Calculated properties

[AM05] chalcopyrite silver aluminum telluride, Au dopant on an Al site (AuAl), 1 in 10: calculated widest gap near the Fermi level = 1.093 eV, calculated gap between filled and empty levels = 0.000 eV; vs measured: undoped AgAlTe2 (I-42d): band gap 2.27 eV (300 K, room-temperature measurement quoted from Tell et al.)
[LDA] pyrite-type lead dioxide, Zn dopant on a Pb site (ZnPb), 25% Zn: calculated gap between filled and empty levels = 0.000 eV
[rMS-RPBEl] Sc4AlAs3Se3 (#25): calculated band gap = 1.65 eV
[SevenNet-l3i5 (machine-learned potential)] Tl3Sb2AsTe6 (#12): volume = 33.8 Å³/atom
[r²SCAN] MgPtCuIn (#216), (110) slab, 4.5 Å film: work function = 3.83 eV
[DD-PBE0] SnGe2N4 (#122), neutral Sn on the Ge site (SnGe), 28-atom cell: calculated widest gap near the Fermi level = 2.539 eV, calculated gap between filled and empty levels = 2.539 eV
[PET-MAD-S 1.6 (machine-learned potential)] TiNbMo2Al12 (#139), neutral missing Mo atom (VMo), 32-atom cell, from the pure elements: defect formation energy = 1.59 eV
[rVV10] ReSTe (#2), nanosheet, 2 layers: ionization energy = 5.13 eV
[vdW-DF-cx] Au2Ag3 (#12): calculated band gap = 0.00 eV
[LDA] alpha-magnesium sesquicarbide, Zn dopant on a C site (ZnC) (2-fold site), 1 in 24 (remark: doubtful: the moment doesn't fit the electron count, so bands are partly filled on this k-mesh): net spin moment of the cell = 1.391 μB, largest spin moment on one atom = 0.152 μB
[GAM] Ir2PtNiAl4 (#99), neutral missing Al atom (VAl) (next to 6 Al, 4 Ir and 4 Pt), 32-atom cell: density of states within about 0.4 eV of the Fermi level = 0.347 states/eV per atom
[r²SCAN] TiPt12In3 (#123), neutral missing Pt atom (VPt) (site 3 of 5), 32-atom cell, from the pure elements: defect formation energy = 1.27 eV
[HSE06] Pd3Ni (I4/mmm), (100) surface, 7.6 Å film (remark: doubtful: the cells may be in different spin or electronic states, so their differences needn't come from the stated change): net moment = 0.55 μB/atom
[SOGGA] CoNiCu2 (R3m): calculated band gap = 0.00 eV
[LDA] MnAg3S4 (I-42m), (100) surface, 14.0 Å film: work function = 5.66 eV
[PET-OMat-S (machine-learned potential)] HfTaSe (#129), Mo dopant on a Ta site (MoTa), 1 in 8 (remark: doubtful: it includes the strain energy of another functional's geometry): substitution energy = 0.02 eV
[HSE06] MnB4 (Pnnm), (010) surface, 16.0 Å film: calculated band gap = 0.00 eV
[r²SCAN] tantalum disilicide (TaSi2) (#153), Y dopant on a Ta site (YTa), 1 in 9: lattice constant a = 4.823 Å, lattice constant c = 6.640 Å, mean distance from the doped site to its 10 nearest neighbours = 2.793 Å, change in volume per atom = 3.057 %
[PBEsol+DMFT] Mn3CuSn2S8 (#160), neutral Mn on the Sn site (MnSn) (6-fold site), 28-atom cell: largest lasting moment of a d shell in the paramagnet = 2.014 μB, largest instantaneous moment of a d shell = 2.568 μB
[MS0] germanium phosphide (GeP), nanosheet: ionization energy = 6.07 eV
[HSE06+D3(BJ)] USb2O6 (#12): calculated band gap = 2.62 eV
[r²SCAN] HfZr2Cu (P4/mmm), neutral Cu-on-Zr antisite, 32-atom cell: density of states within about 0.4 eV of the Fermi level = 0.876 states/eV per atom
[r²SCAN] Fe8Ga (#139), (110) slab, 11.9 Å film: mean distance to the nearest neighbour = 2.463 Å, distance between the film's outermost nuclei = 10.26 Å, shortest distance between two atoms = 2.436 Å
[optB86b-vdW] Ag2ZnSnS3Te (#1), Se dopant on a S site (SeS) (site 2 of 2), 1 in 15 (remark: doubtful: it includes the strain energy of another functional's geometry): substitution energy = 0.29 eV